According to SCAN, Fe2AlB2 in Cmmm (+2.4% uniaxial strain along [100]) has a density of electronic states g(E) within roughly 0.2 eV on either side of the Fermi level of 0.167 states/eV per atom, a spin polarization near the Fermi level of 43.69 % and a maximum atom-resolved spin moment of 1.596 μ_B. Measurements on unstrained Fe2AlB2 (orthorhombic Fe2AlB2 type, Cmmm) find an ordered moment of 1 μB (powder, for Fe, magnetometry).
At the DFT-PBEsol level, ScZr5 in Cm (at 1 GPa) shows a density of electronic states g(E) within roughly 0.2 eV on either side of the Fermi level of 0.768 states/eV per atom.
At the DFT-HSE06 level, W3GaC2 in P6_3/mmc (-1.6% biaxial strain parallel to (0001)) shows a calculated E_gap of 0.00 eV.
According to v2-sregTM, Sc3AsS3 in Cm has an onset of the high-absorption region (α ≥ 10/μm) of 2.591 eV, a R at 589 nm of 26.17 %, a n at 589 nm of 3.085, an extinction coefficient at 589 nm of 0.162, a n at 193 nm of 1.333 and an extinction coefficient at 193 nm of 1.246.
According to r2SCAN+D3(BJ), OsCl2F6 in R-3 (remark: doubtful) has a cell length c of 9.402 Å.
At the DFT-HSE06 level, GaTaO4 in Imm2 shows an E_f of -2.47 eV atom⁻¹.
At the DFT (LDA) level, Zr2NiPd in Pmc2_1 shows a calculated E_gap of 0.00 eV.
According to DFT-HSE06, Pd2Ni2GeTi in P4mm has a calculated E_gap of 0.00 eV.
According to DFT-r2SCAN, La5As4P in I4/mmm has an E_f of -1.85 eV atom⁻¹.
At the MACE-MPA-0 (machine-learned potential) level, HfPd2In in P4/mmm shows a lowest q = 0 optical phonon frequency ν_opt (minus sign if imaginary) of 71.95 cm-1.
According to DFT-PBEsol, Fe2Mn in C2/m has an a-axis lattice constant of 7.717 Å, a unit-cell edge length b of 3.444 Å, a cell length c of 2.449 Å, a crystallographic density D_x of 8.906 g cm⁻³, a mean NN distance of 2.417 Å and a β (conventional cell) of 107.3 degrees.
At the DFT-PBEsol level, In3BP4 in Amm2 (remark: doubtful: the gap is so narrow that the bands may be crossed or inverted) shows a calculated E_gap of 0.07 eV.